At the PBEsol level, monoclinic InGaSTe (space group #6) shows a volume of 25.8 Å³ per atom.
At the HSE06 level, Cu3AsS4 (space group P-43m) (+2% biaxial strain in the (111) plane) shows a volume of 18.9 Å³ per atom. Experimentally, unstrained Cu3AsS4 (Pmn21) has a volume of 18.27 Å³/atom (diffraction).
At the HSE06 level, LuScHf2Ge8 (space group Cm) shows a volume of 18.5 Å³ per atom.
At the r2SCAN+rVV10 level, ZnS (space group P6222) shows a volume of 17.5 Å³ per atom. Measurements on ZnS (10-layer polytype, P63mc) find a volume of 19.76 Å³/atom (diffraction).
At the LDA level, antiperovskite Sc3InN (space group #221) (-2% strain applied along the [111] axis) shows a volume of 16.5 Å³ per atom. As measured, unstrained Sc3InN (Pm-3m) has a volume of 17.60 Å³/atom (diffraction).
At the PET-MAD-S 1.6 (machine-learned potential) level, trigonal tin lead sulfide (SnPbS2) (space group #164) shows a volume of 26.1 Å³ per atom.
At the PET-MAD-S 1.6 (machine-learned potential) level, Sn2SiGe4C (space group Cm) shows a volume of 21.8 Å³ per atom.
According to MS0, CaZn3S2Se2 (space group R3m) has a volume of 23.8 Å³ per atom.
At the CAM-B3LYP level, trigonal potassium lutetium selenide (KLuSe2) (space group #164) shows a volume of 28.8 Å³ per atom.
At the WC level, monoclinic NiBi2 intermetallic (space group #12) shows a volume of 23.2 Å³ per atom.
At the PBEsol level, trigonal Hg2Mg4SeTe5 (space group #156) (+1.6% strain applied along the [11-20] axis) shows a volume of 32.8 Å³ per atom.
According to PBEsol, RuSn2 (space group I4/mcm) has a volume of 19.2 Å³ per atom. When RuSn2 (I4/mcm) is measured, the volume is 19.37 Å³/atom (diffraction).
According to PBEsol, monoclinic K2Au2ICl3 (space group #8) has a volume of 36.7 Å³ per atom.
At the PET-OMat-S+D3(BJ) (machine-learned potential) level, rhombohedral ZnSiN2 (space group #160) shows a volume of 10.5 Å³ per atom.
At the PET-MAD-S 1.6 (machine-learned potential) level, Hf2TiSnC4 (space group P3m1) shows a volume of 15.1 Å³ per atom.
At the MACE-MPA-0 (machine-learned potential) level, cubic Sc2IrCu intermetallic (space group #225) (ε_biax = +0.8% in the (110) plane) shows a volume of 17.2 Å³ per atom.
According to GAM, Ca3Cd2Sb4 (space group C2/m) has a volume of 29.4 Å³ per atom.
At the r2SCAN level, cubic niobium selenide (Nb3Se) (space group #223) shows a volume of 17.0 Å³ per atom.
According to r2SCAN, Ga2AlNP2 (space group P3m1) (+2% biaxial strain in the (0001) plane) has a volume of 17.7 Å³ per atom.
According to r2SCAN, In4AlAs5 (space group Imm2) has a volume of 27.2 Å³ per atom.
According to HSE06, tetragonal Li2HfZn2In intermetallic (space group #139) has a volume of 17.1 Å³ per atom.
According to PET-MAD-S 1.6 (machine-learned potential), tetragonal Ge5Si (space group #119) (ε_biax = +0.8% in the (001) plane) has a volume of 22.6 Å³ per atom.
At the PET-OMAD-S (machine-learned potential) level, tetragonal copper indium gallium telluride (CuInGa4Te8) (space group #111) shows a volume of 29.9 Å³ per atom.
At the PBEsol level, tetragonal HfRh6Ga intermetallic (space group #123) shows a volume of 14.2 Å³ per atom.
According to MS-B86bl, hexagonal hafnium indium nitride (Hf2InN) (space group #194) (ε_biax = +3% in the (11-20) plane) has a volume of 17.3 Å³ per atom.
At the SG4 level, monoclinic Li2ZnBr3Cl (space group #8) shows a volume of 26.3 Å³ per atom.
At the r2SCAN level, SrCaTe2 (space group P4/mmm) shows a volume of 35.3 Å³ per atom.
According to r2SCAN, In2SnS (space group I-42d) (+1.5% biaxial strain in the (001) plane) has a volume of 31.5 Å³ per atom.
According to rev-vdW-DF2, cubic NiGaSn intermetallic (space group #216) has a volume of 17.7 Å³ per atom.
According to HSEsol, tetragonal MgHf3ZrZn intermetallic (space group #139) has a volume of 20.9 Å³ per atom.
According to PET-OMAD-S (machine-learned potential), tetragonal scandium gallium aluminum nitride (ScGa3Al2N6) (space group #115) has a volume of 11.5 Å³ per atom.
According to PET-OMat-S (machine-learned potential), Mg3Zn2S2SeTe2 (space group Cm) has a volume of 26.4 Å³ per atom.